formula & symmetry & system & method & calculated min. direct gap [eV] & lab value \\
\hline
NaLuO2 & R-3m & - & HSE & 5.492 & - \\
Ge3SiC & #8 & (010) face, 3.7 Å slab & GGA-PBEsol & 0.810 & - \\
Ge5Si & #11 & (010) face, 4.0 Å slab, dangling bonds saturated with H & HISS & 3.073 & - \\
MgCdSSe & #6 & (010) face, 10.4 Å slab & HSE & 3.092 & - \\
scandium(III) sulfide & #70 & (100) face, 3.7 Å slab & HSE & 2.900 & bulk Sc2S3 (Fddd): band gap = 2.8 eV \\
CdZn2S3 & #160 & (11-20) face, 5.8 Å slab & vdW-DF2 & 2.037 & - \\
Fr2SnI4 & #139 & (100) face, 12.3 Å slab & HSE & 1.832 & - \\
K4CdBi2 & #166 & (11-20) face, 12.2 Å slab & N12-SX & 0.837 & - \\
orthorhombic perovskite yttrium scandate & - & (001) face, 5.4 Å slab & TM & 3.226 & - \\
Lu2TiO5 & #63 & (001) face, 15.4 Å slab & GGA-PBEsol & 3.150 & - \\
SrSnF6 & Fm-3m & (001) surface, 4.4 Å film & r²SCAN & 6.475 & - \\
RbMgAgTe2 & I-4m2 & (100) surface, 6.7 Å film & LDA & 0.593 & - \\
Bi2SbGaTe6 & #6 & sheet, 2-layer & HSE & 0.645 & - \\
titanium dioxide-II & - & (110) face, 10.5 Å slab & r²SCAN & 3.080 & bulk TiO2 (anatase, I41/amd): smallest direct gap = 3.5 eV \\
Mg2AgInSe4 & Cm & (010) surface, 10.6 Å film & HSE & 1.950 & - \\
zinc-blende boron arsenide & - & (110) face, 22.0 Å slab & r²SCAN & 1.741 & bulk BAs (zinc blende, F-43m): smallest direct gap = 4.12 eV (300 K, spectroscopic ellipsometry) \\